Simulation summary

According to r2SCAN, Cu2HgSiS4 (Pmn21) has a calculated band gap of 0.74 eV.
At the r²SCAN+rVV10 level, In2BiSe (P4/mmm) shows a shear modulus μ of 27 GPa and a Young modulus of 71 GPa.
According to r²SCAN+rVV10, the (501) surface of Mg2Al2O5 (Ima2) (remark: perhaps lowered by a distortion) has a surface energy γ of 1.68 J m-2.
According to DD-r²SCANH with spin-orbit coupling, GaAl2N3 (Cmc21, no. 36) has a calculated band gap of 5.67 eV. Measurements on GaAl2N3 (alloy, P63mc) find a band gap of 4.87 eV (film, optical transmittance and reflectance).